Simulation summary

[r²SCAN] Ni7AuSn8 (P-3m1): density of states N(E) averaged over approximately E_F ± 0.4 eV = 0.456 states/eV per atom, VRH shear modulus G = 52.66 GPa, polycrystalline Young's modulus (Hill) = 138.0 GPa, second-order elastic constant C11 = 171.8 GPa, second-order elastic constant C12 = 104.1 GPa, second-order elastic constant C13 = 81.85 GPa
[DSH] PbNb2O2F8 (P-1): computed minimum direct band gap = 7.838 eV
[PBEsol] WZ AlAs, uniaxial strain ∥ [0001]: +1% (remark: without LO-TO splitting): ω_max(Γ) = 353 cm^-1; vs experiment: unstrained AlAs (zinc blende, F-43m): highest zone-centre phonon = 363 cm⁻¹ (Raman)
[PBEsol+DMFT] TiWMoCo (Imm2), at the lattice parameters of TiNbMoCo: maximum PM-phase persistent d-shell moment = 0.585 μB, maximum short-time (τ = 0) d-shell moment = 1.740 μB, quasiparticle mass enhancement factor m*/m_b = 1.512
[r²SCAN] K2Ti4O9 (C2/m): m_e* = 2.53 m_e
[HSE06] K2NiF4-type Ba2SnO4, [110], [001] shear strain component = +3%: ⟨d_NN⟩ = 2.230 Å, min. Sn–1NN distance = 2.060 Å, distance from tin to the furthest atom in its first coordination sphere = 2.078 Å
[r²SCAN] Li2HgSnS2Te2 (C2) (remark: doubtful): m_e* = 0.28 m_e
[HSE06] Ta6W5Nb (Immm), biaxially strained by -0.5% in the (001) plane: density of states N(E) averaged over approximately E_F ± 0.4 eV = 0.726 states/eV per atom, E(ε) − E(0) = 0.857 meV/atom, mean in-plane normal stress in the tension-positive convention = -1.759 GPa
[HSE06+BSE] LiSc2BiO6 (R3), biaxially strained by -2.25% in the (0001) plane: binding energy of the first direct exciton = 0.859 eV, spectral position of the lowest-energy bright exciton = 3.296 eV, n at 589 nm including e–h interaction = 2.223
[PET-OMAD-S (machine-learned potential)] Cu4Al2InBS8 (C2), biaxially strained by +1% in the (001) plane: E(ε) − E(0) = 1.611 meV/atom, mean in-plane normal stress in the tension-positive convention = 1.479 GPa
[EAM (force field)] FePt3Ni8 (P2/m), (100) in-plane biaxial strain of +3%, no out-of-plane cell relaxation: E(ε) − E(0) = 26.22 meV/atom, mean in-plane normal stress in the tension-positive convention = 11.13 GPa
[r²SCAN] ordered LaP0.8Sb0.2 (Immm): ΔE_f = -1.74 eV atom⁻¹
[LDA] MnPtCu2 (P4/mmm): average volume per atom = 12.5 Å^3/atom
[PBEsol] TaCo2 (Fd-3m), -1.5% uniaxial strain along [111]: a-axis length = 6.628 Å, theoretical density = 13.64 g/cm3, ⟨d_NN⟩ = 2.458 Å, min. Co–1NN distance = 2.328 Å, distance from cobalt to the furthest atom in its first coordination sphere = 2.358 Å, strain averaged over the two transverse directions = 0.397 %; vs experiment: unstrained TaCo2 (α, MgZn2 type, P63/mmc): density = 12.73 g/cm³ (X-ray density, X-ray diffraction); unstrained TaCo2 (Fd-3m): a = 6.71 Å (diffraction)
[HSE06] ordered Mg0.2Cd0.4Zn0.4O (F222): computed E_gap = 1.93 eV
[DD-RSH-CAM] K2ZrBr5Cl (I4mm), at the lattice parameters of Rb2ZrBr5Cl: computed minimum direct band gap = 5.523 eV